DFT results

GW (G0W0@r2SCAN) run on Sn3PtSSe7 (P1), Te_Se (site 7 of 7), substituted fraction x = 1/14 (remark: doubtful) finished: calculated width of the largest electronic gap close to EF = 0.656 eV, calculated energy of the lowest unoccupied state relative to the highest occupied state = 0.656 eV
GFN1-xTB (tight binding) run on zirconium disulfide (ZrS2), Se_S in a sheet, 3.12% Se-doped finished: calculated width of the largest electronic gap close to EF = 1.036 eV, calculated energy of the lowest unoccupied state relative to the highest occupied state = 1.036 eV
r2SCAN+rVV10 run on Cs2PbSbH (P21/m), Sn substituting for Sb, 1 in 8 finished: calculated width of the largest electronic gap close to EF = 0.513 eV, calculated energy of the lowest unoccupied state relative to the highest occupied state = 0.513 eV
r2SCANh run on bismuth disulfide (BiS2) (C2/m), Sb_Bi (site 1 of 2), substituted fraction x = 1/12 finished: calculated width of the largest electronic gap close to EF = 1.791 eV, calculated energy of the lowest unoccupied state relative to the highest occupied state = 1.791 eV; vs experiment: BiS2 (monoclinic high-pressure phase, C2/m): band gap = 1.1 eV (powder, UV-Vis-NIR spectroscopy)
MGGAC run on Al3BNP3 (Cm), S substituting for N, 25% S finished: calculated width of the largest electronic gap close to EF = 1.298 eV, calculated energy of the lowest unoccupied state relative to the highest occupied state = 0.000 eV
r2SCAN+rVV10 run on ScAl5N6 (P3m1) finished: calculated width of the largest electronic gap close to EF = 3.409 eV, calculated energy of the lowest unoccupied state relative to the highest occupied state = 3.409 eV
HSE06 hybrid DFT run on lithium bromide (LiBr) (P42/mnm), Te_Br, substituted fraction x = 1/16 finished: calculated width of the largest electronic gap close to EF = 2.972 eV, calculated energy of the lowest unoccupied state relative to the highest occupied state = 1.651 eV, total spin magnetic moment of the cell = 1 Bohr magnetons, largest single-site spin moment (m_max) = 0.578 Bohr magnetons; vs experiment: undoped LiBr (NaCl structure, Fm-3m): band gap = 7.95 eV
DD-r2SCANH run on SrCaAl4O8 (Imm2), N_O (site 1 of 3), substituted fraction x = 1/24 (remark: doubtful) finished: calculated width of the largest electronic gap close to EF = 5.450 eV